DFT results

TiSe (space group P-6m2) | MS1 | volume per atom: 17.1 Å³ per atom [experimental value: TiSe (P63/mmc): volume = 17.06 Å³/atom (diffraction)]